| compound | symmetry | system | theory | remark | result | measured |
|---|---|---|---|---|---|---|
| Ge2BiSbSe5 | Cm, monoclinic | - | LAK | doubtful: it includes the strain energy of another functional's geometry | E_form -0.13 eV atom⁻¹ | - |
| Rb5TlC2O6F2 | Pm, monoclinic | - | HSE | - | crystallographic density D_x 4.200 g/cm^3; average nearest-neighbour interatomic distance 1.990 Å; unit-cell parameter a 7.568 Å; length of lattice vector b 6.163 Å; lattice parameter c 7.605 Å; angle β between the conventional lattice vectors a and c 118.3 deg | - |
| InB3N4 | Cm | - | r²SCAN | - | unit-cell parameter a 9.477 Å; length of lattice vector b 2.654 Å; lattice parameter c 5.710 Å; crystallographic density D_x 4.858 g/cm^3; average nearest-neighbour interatomic distance 1.567 Å; angle β between the conventional lattice vectors a and c 104.6 deg | - |
| Rb2Cu2HfS4 | C222, orthorhombic | - | HSE | - | crystallographic density D_x 4.469 g/cm^3; average nearest-neighbour interatomic distance 2.642 Å; unit-cell parameter a 5.769 Å; length of lattice vector b 13.51 Å; lattice parameter c 5.767 Å; ⟨d⟩ from the Cu site to its 4 NNs 2.426 Å | - |
| ordered GaSe0.75S0.25 | P63mc, hexagonal | - | HSE06+D3(BJ) | without LO-TO splitting | maximum zone-center phonon frequency (no LO-TO splitting) 344 cm⁻¹ | GaSe0.75S0.25 (alloy, P-6m2): highest zone-centre phonon = 324.9 cm⁻¹ (300 K, Raman scattering) |
| AgLi2LaP2 | P-3m1, trigonal | on the lattice of NaLi2LaP2 | evGW@r²SCAN | - | calculated E_g 0.84 eV | - |
| Pb2HgSn3Se6 | C2/m, monoclinic | -3% uniaxial strain along [010], other dimensions held | r²SCAN | - | lowest q = 0 optical phonon frequency ν_opt (minus sign if imaginary) -37.83 cm⁻¹ | - |
| WSSe | C2/m, monoclinic | - | r²SCAN+rVV10 | without LO-TO splitting | maximum zone-center phonon frequency (no LO-TO splitting) 370 cm⁻¹ | WSSe (Janus 2H-type monolayer, P3m1): highest zone-centre phonon = 420 cm⁻¹ (monolayer, 298 K, Raman) |
| FrScSe2 | R-3m | - | r²SCAN+D3(BJ)-ATM | - | m_e* 0.53 m0 | - |
| ordered In0.8Al0.2Sb | I-4, tetragonal | - | AK13 | - | harmonic average of the effective mass of holes over crystal directions 0.114 m0 | - |
| AsCu3 | Pm-3m, cubic | at 3 GPa | SCAN | - | atomic volume 12.3 A^3/atom | AsCu3 (P-3c1) at ambient pressure: volume = 13.48 Å³/atom (diffraction) |
| PbMg4Te2Se3 | Cm | - | GGA-PBEsol | - | θ_D^el 145.3 K | - |
| InB2As2Sb | Imm2, orthorhombic | - | GGA-PBEsol | - | B_0 90 GPa | - |
| ordered Mg0.2Cd0.8S0.4Se0.6 | Imm2, orthorhombic | +1.5% biaxial strain in the (001) plane | GGA-PBEsol | - | calculated E_g 0.96 eV | - |
| LuPt | Cmcm, orthorhombic | - | GGA-PBEsol | - | atomic volume 20.3 A^3/atom | - |
| YNiCu | P-6m2, hexagonal | - | HSE | - | lowest q = 0 optical phonon frequency ν_opt (minus sign if imaginary) 113.5 cm⁻¹ | - |